HSE06+D3 predicts that C₆Br₆ (P2₁/c) ((100) plane strained biaxially by +1.5%, remaining dimensions unchanged) has a calculated bandgap of 3.6 eV.
MACE-MPA-0 (machine-learned potential) gives CrCo₇ (P-6m2) an elastic tensor component C44 of 84.38 GPa, a ν (Hill average) of 0.284, a vL (polycrystal) of 6.142 km s⁻¹, a vt (polycrystal) of 3.373 km s⁻¹ and a ΘD (elastic) of 506.1 K.
DFT (PBEsol) gives BaSrAl2F10 (C2) a formation enthalpy of -3.7 eV atom⁻¹.
DFT (PBEsol) gives NbCo₂Fe (P4/mmm) (remark: not the ground state) a volume of 12 Å³ per atom.
PBEsol+D3(BJ) predicts that CaAg2 (P6/mmm) (remark: doubtful: it relaxed to a cell whose proportions differ from the given one's by over 8%) has a bulk modulus K of 62 GPa.
HSE06 hybrid DFT predicts that CdMg3Se4 (I-42m) has a calculated direct band gap of 3.036 eV.
HSE06+D3 gives As₂S₃ (P-1) ((001) plane strained biaxially by +2%, remaining dimensions unchanged) a mean NN distance of 2.256 angstrom, a min. As–1NN distance of 2.252 angstrom and a longest As bond length in the first coordination shell of 2.271 angstrom.
rev-vdW-DF2 predicts that beta-PbO has a volume of 20 Å³ per atom. Measurements on it find a volume of 19.08 Å³/atom (diffraction).
v2-sregTM gives InGa4P2Sb3 (Imm2) a density of states within about 0.2 eV of the Fermi energy of 0.013 states/eV per atom.
HSE06 hybrid DFT gives Ba₃Ag₃AuIn₂ (Cm) a density of states within about 0.2 eV of the Fermi energy of 0.501 states/eV per atom.
DFT (PBEsol) gives CsNbS2 (P-6m2) (remark: without LO-TO splitting) a highest phonon wavenumber at q = 0 (without LO–TO splitting) of 400 cm⁻¹.
PET-OMat-S (machine-learned potential) gives PbGa2 (I4/mmm) (remark: without LO-TO splitting) a highest phonon wavenumber at q = 0 (without LO–TO splitting) of 110 cm⁻¹.
r2SCAN meta-GGA gives NbPt₆Zn (P4/mmm) a formation enthalpy of -0.6 eV atom⁻¹.
PET-OMat-S+D3(BJ) (machine-learned potential) gives C₁₈H₁₂N₂O₂ (C2) a volume of 10 Å³ per atom.
DFT-LDA predicts that TlInSn2Bi2 (Cm) (remark: doubtful: it includes the strain energy of another functional's geometry) has a formation enthalpy of 0.1 eV atom⁻¹.
r2SCAN meta-GGA gives BaLaFeTaO₆ (I-4) (uniaxial strain ∥ [100]: -0.8%) a magnetic moment of 0.4 μB per atom.
MACE-MPA-0 (machine-learned potential) predicts that IrCo₆Pt (P-6m2) has a volume of 12 Å³ per atom.
EAM (force field) gives Co₄Pt₃ (I4/mmm) (remark: doubtful: the cell is unstable against strain in DFT) an elastic tensor component C44 of 98.44 GPa, a ν (Hill average) of 0.365, a vL (polycrystal) of 4.333 km s⁻¹, a vt (polycrystal) of 1.998 km s⁻¹ and a ΘD (elastic) of 288.0 K.
HSE06 hybrid DFT predicts that LaYSn₂Sb₂O₁₂ (P31m) (biaxially strained by +2.25% in the (0001) plane) has a calculated bandgap of 3.2 eV.
DFT (PBEsol) gives BaTiRuO₆ (P-31m) a volume of 15 Å³ per atom.
revTPSS predicts that ordered Sr₀.₅Ca₀.₅Se₂ (P4/nbm) has a formation enthalpy of -1.4 eV atom⁻¹.
r²SCAN+D3(BJ) predicts that SnH2F2 (C2/c) (remark: doubtful) has an average electron effective mass of 0.88 m_0.
rev-vdW-DF2 predicts that TaSn2PtS8 (P2/m) (-1% biaxial strain in the (001) plane) has a calculated bandgap of 0.0 eV.
r²SCAN+rVV10 gives ZrS₃ (P2₁/m) (uniaxial strain ∥ [001]: -1.5%) an average electron effective mass of 0.76 m_0.